compound; symmetry; case; method; remark; result; experiment
AlScN2; P4/mmm, No. 123; (110) biaxial strain, ε = +1.6%; DFT (LDA); -; "orientationally averaged effective hole mass (harmonic average) 0.253 m_0; total energy per atom referenced to zero strain 7.179 meV per atom; mean in-plane stress σ∥ (positive = tensile) 7.160 GPa"; -
Si4C3Ge; Cm, No. 8; under uniaxial strain of +1% in the [001] direction; optB88-vdW; -; electronic density of states near the Fermi level (within about 0.2 eV) 0.110 states/eV per atom; -
TaBaNO2; P4/mmm, No. 123; -; TPSS; -; average volume per atom 13.9 Å^3/atom; -
GeS; R3m; -2% biaxial strain in the (0001) plane; rev-vdW-DF2; -; frequency of the lowest Γ-point optical mode (negative values denote imaginary frequencies) 147.0 cm-1; -
Cr3Nb2Ti3N8; Pm, No. 6; (010) biaxial strain, ε = +3.6%; DFT (r2SCAN); -; net magnetic moment μ 0.41 Bohr magnetons per atom; -
AlCuTe2; R-3m, No. 166; -; DFT (PBE); -; "electronic density of states near the Fermi level (within about 0.2 eV) 0.469 states/eV per atom; average electron speed at the Fermi level 5.458 10⁵ m/s; G_VRH 27.34 GPa; aggregate Young's modulus Y (VRH) 71.54 GPa; νH 0.308; polycrystalline longitudinal sound velocity 3.989 km s⁻¹"; -
MoW2N3; P-6m2, No. 187; -; MACE-MPA-0 (machine-learned potential); -; compression modulus 461 GPa; -
Ti3Mg2O8; P6_3mc, No. 186; ε = +1.5% along [0001], all other strain components zero; DFT (PBEsol); -; "average nearest-neighbor distance 1.952 angstrom; shortest Mg–neighbor distance in the first coordination shell 1.965 angstrom; maximum first-shell bond length around magnesium 2.123 angstrom"; -
InB5N6; P-6m2; -; PBE+D3(BJ); -; average volume per atom 11.3 Å^3/atom; -
SrMnO3; Pm-3m; -; DFT (PBEsol); not the ground state; average volume per atom 10.9 Å^3/atom; SrMnO3 (P63/mmc): volume 11.64 Å³/atom (diffraction)
chalcopyrite CuBS2; -; (001) biaxial strain, ε = -0.5%; DFT (PBEsol); -; total energy per atom referenced to zero strain 0.544 meV per atom; -
NbTaBi2O8; Pm, No. 6; under uniaxial strain of +1.5% in the [100] direction; revPBE; -; calculated VBM–CBM gap 2.15 eV; -
Ti2PbBaO6; P4/mmm, No. 123; -; DFT (LDA); -; average volume per atom 12.0 Å^3/atom; -
Al2S3; Cc, No. 9; -; MACE-MPA-0+D3(BJ) (machine-learned potential); -; average volume per atom 21.2 Å^3/atom; -
Sc2Ge2Te5; P-3m1, No. 164; under uniaxial strain of -4.5% in the [1-100] direction; rev-vdW-DF2; -; "unit-cell edge length a 4.041 angstrom; lattice parameter c 17.28 angstrom; theoretical density 5.775 g/cm³; average nearest-neighbor distance 2.884 angstrom; shortest Te–neighbor distance in the first coordination shell 2.816 angstrom; maximum first-shell bond length around tellurium 3.067 angstrom"; -
Ga2Pd2Sr; I4/mmm, No. 139; -; DFT (PBE); -; compression modulus 63 GPa; -